Computed values

crystal & space group & system & theory & remark & result & experimental value \\
\hline
InGa2AlAs4 & #115 & - & DFT (PBEsol) & - & calculated electronic band gap 0.4 eV & - \\
Cd3HgZn2Te6 & P3m1 & at 0.5 GPa & r2SCAN meta-GGA & without LO-TO splitting & highest Γ-point phonon frequency 190 cm⁻¹ & - \\
Ge6S5Te & #12 & - & DFT (PBEsol) & - & mean atomic volume 20 Å3/atom & - \\
InGa3N4 & #160 & +0.75% [1-100]/[11-20] shear strain & r²SCAN+D4 & - & E_strained − E_unstrained 0.225 meV atom⁻¹; τ 0.785 GPa & - \\
K2CoF2Br2 & #12 & (001) biaxial strain, ε = +1% & HSE06 hybrid DFT & - & mean atomic volume 24 Å3/atom & - \\
IrN2 & #14 & - & DFT-LDA & - & calculated electronic band gap 0.4 eV & - \\
NaAlZrO4 & #82 & - & TM & - & calculated electronic band gap 4.1 eV & - \\
W2Se3Te & #156 & (0001) biaxial strain, ε = -3% & M06-SX & - & calculated direct band gap 2.049 eV & - \\
PbHg2ZnTe4 & #25 & - & PBEsol+D3 & - & mean atomic volume 35 Å3/atom & - \\
In5P4As & #44 & - & DFT-LDA & doubtful: the gap is so narrow that the bands may be inverted & electron band mass 0.02 m0 & - \\
Li5PS & #123 & - & DFT (PBEsol) & - & elastic tensor component C13 26.07 GPa; elastic tensor component C33 72.71 GPa; elastic tensor component C44 49.56 GPa; Voigt-Reuss-Hill Poisson ratio ν_VRH 0.157; vL (polycrystal) 7.535 km s⁻¹; speed of sound (shear waves, polycrystal) 4.806 km s⁻¹ & - \\
MgGeO3 & #12 & - & r2SCAN meta-GGA & - & calculated electronic band gap 3.6 eV & MgGeO3 (Pbca): optical gap = 5.68 eV (polycrystal, 295 K, diffuse reflectance) \\
Ga3AlN3As & Pm & -2.4% biaxial strain in the (001) plane & r2SCAN meta-GGA & - & density of electronic states g(E) within roughly 0.2 eV on either side of the Fermi level 0.054 states/eV per atom; E_strained − E_unstrained 14.29 meV atom⁻¹; average in-plane normal stress (+ tensile, − compressive) -7.030 GPa & - \\
Ca2AlSi & #38 & - & PET-MAD-S 1.6 (machine-learned potential) & - & mean atomic volume 26 Å3/atom & - \\
InAl4SbAs4 & #160 & (11-20) biaxial strain, ε = -1% & PET-OMAD-S (machine-learned potential) & without LO-TO splitting & highest Γ-point phonon frequency 369 cm⁻¹ & - \\
KNa3S4O10 & #6 & - & BLYP & doubtful & mh* (harmonic average over directions) 5.672 m0 & - \\